Simulation summary

CuSbS2 (space group Pnma, orthorhombic) was studied in DFT-HSE06, where its theoretical min. direct gap equals 1.801 eV. When it is measured, the smallest direct gap is 1.6 eV (300 K, optical absorption).

fluorite TiO2 (space group Fm-3m, cubic) was studied in DFT-PBE, where its ρ_calc equals 4.693 g/cm³, its average nearest-neighbor distance equals 2.094 Å, its a-axis lattice constant equals 4.835 Å and its shortest Ti nearest-neighbor distance equals 2.094 Å. In the lab, TiO2 (tetragonal) shows a density of 4.27 g/cm³.

Zr2BaCaO6 (space group Amm2, orthorhombic) was studied in WC (remark: doubtful: it includes the strain energy of another functional's geometry), where its energy relative to the P4/mmm phase equals -34.79 meV atom⁻¹.

Within DFT-PBEsol, Pb2ZrNbO6 (space group Fm-3m) (+2.4% biaxial strain in the (001) plane, other dimensions held) is found to have an average nearest-neighbor distance of 2.213 Å, a distance from zirconium to the closest atom in its first coordination shell of 2.090 Å and a distance from Zr to its farthest first-shell neighbor of 2.144 Å.

An ultrathin sheet of ordered Hf0.5Zr0.5S2 (+1% uniaxial strain in its plane, at right angles to a shortest lattice vector) was studied in DFT-PBE, where its theoretical band gap equals 1.22 eV.

NiRuSi4 (space group R-3m, rhombohedral) was studied in MACE-MPA-0 (machine-learned potential) (remark: without LO-TO splitting), where its top zone-centre optical mode equals 343 cm⁻¹.

rock-salt VN (space group Fm-3m) was studied in GFN1-xTB (tight binding), where its atomic volume equals 8.3 Å3/atom. As measured, it has a volume of 8.79 Å³/atom (diffraction).

Within DFT-r2SCAN, IrRu3O8 (space group Cmmm, orthorhombic) (+2% biaxial strain in the (010) plane) is found to have an ε_⊥ (normal to the (010) plane) of -0.952 %.

MnSr2O4 (space group I4/mmm, tetragonal) (+1.6% biaxial strain in the (001) plane, other dimensions held) was studied in DFT-PBE, where its average nearest-neighbor distance equals 2.116 Å, its distance from oxygen to the closest atom in its first coordination shell equals 1.937 Å and its distance from O to its farthest first-shell neighbor equals 1.957 Å.

An ultrathin sheet of SnGeSSe3 was studied in DFT-PBEsol (remark: doubtful), where its EA equals 5.46 eV.

NiPtRu2Ge4 (space group Pm, monoclinic) was studied in MACE-MPA-0+D3(BJ) (machine-learned potential) (remark: without LO-TO splitting), where its top zone-centre optical mode equals 264 cm⁻¹.

Within DFT-PBEsol, FeB (space group Pnma, orthorhombic) is found to have a magnetic moment of 0.55 μB per atom. When FeB (Pnma) is measured, the saturation moment per atom is 0.56 μB (extrapolated to 0 K).

Within DFT-PBEsol, GeTaP2Cl (space group Ima2, orthorhombic) is found to have a formation energy per atom of -0.19 eV/atom.

Within DFT-r2SCAN, NbBiO4 (space group Cmmm, orthorhombic) is found to have a formation energy per atom of -2.12 eV/atom.

Pt6Nb7 (space group R-3m, rhombohedral) was studied in SevenNet-0 (machine-learned potential), where its formation energy per atom equals -0.44 eV/atom.

Within GW (G₀W₀@LDA), Al3P2As (space group P3m1, trigonal) (+1.5% biaxial strain in the (10-10) plane) is found to have a theoretical band gap of 1.66 eV.